DFT results

Sr2MnO2Cl2 (I4/mmm) / r²SCAN+rVV10 / V/N: 18.3 A^3/atom
Ga2Se2S (Cm) / MACE-MPA-0+D3(BJ) (machine-learned potential) / V/N: 22.2 A^3/atom
BaPdAsO6 (P312) / SevenNet-0 (machine-learned potential) / V/N: 15.1 A^3/atom
Cu2ZnSiSe2Te2 (Fmm2), +2% uniaxial strain along [001] / LDA+U / V/N: 22.7 A^3/atom
beta-PbO2 (P42/mnm), +1% biaxial strain in the (110) plane / DFT-HSE06 / V/N: 14.1 A^3/atom; vs experiment: unstrained PbO2 (P42/mnm): volume = 13.88 Å³/atom (diffraction)
Sr2CaSbBr3 (P4/mmm) / PBEsol+D3 / V/N: 34.2 A^3/atom
B2NP (P3m1), +3% biaxial strain in the (11-20) plane / GFN1-xTB (tight binding) / V/N: 9.4 A^3/atom
PtNiSi4 (R-3m) / DFT-r2SCAN / V/N: 14.6 A^3/atom
Y2ZrP3 (Fmmm) / HISS / V/N: 20.9 A^3/atom
Al4NP2Sb (P-4m2) / r²SCAN+SOC / V/N: 19.1 A^3/atom
HgZn3SSe3 (P3m1) / DFT-HSE06 / V/N: 23.8 A^3/atom
Hf3RhCu2 (P4/mmm) / DFT-HSE06 / V/N: 17.1 A^3/atom
Sr2Mg5Ga3 (Amm2) / HSE12s / V/N: 25.9 A^3/atom
Si (Ia-3), -1.5% uniaxial strain along [001] / GFN1-xTB (tight binding) / V/N: 20.0 A^3/atom; vs experiment: unstrained Si (Ia-3): volume = 18.26 Å³/atom (diffraction)
ordered Rb1.5K0.5S (P-4m2) / PBE0-1/3 / V/N: 37.8 A^3/atom
TiTaRuAl3 (Amm2) / DFT-HSE06 / V/N: 15.2 A^3/atom
ordered CdSn0.5Si0.5As2 (I-42m) / r²SCAN+SOC / V/N: 26.1 A^3/atom
InSn (Pm-3m) / DFT-HSE06 / V/N: 26.9 A^3/atom
Ba3Sc4O9 (R-3) / MACE-MPA-0 (machine-learned potential) / V/N: 14.9 A^3/atom
Al4Se3S (Cm) / r²SCAN+D4 / V/N: 24.3 A^3/atom
MgNiSc2 (P4/mmm) / DFT-r2SCAN / V/N: 18.8 A^3/atom
ZnTe (P63mc) / DFT-r2SCAN / V/N: 28.6 A^3/atom; vs experiment: ZnTe (F-43m): volume = 28.22 Å³/atom (diffraction)
VClBr3 (Pmn21), at 2 GPa / r²SCAN+D3(BJ) / V/N: 28.0 A^3/atom
BaCaS2O8 (R-3) / SCAN+rVV10 / V/N: 13.6 A^3/atom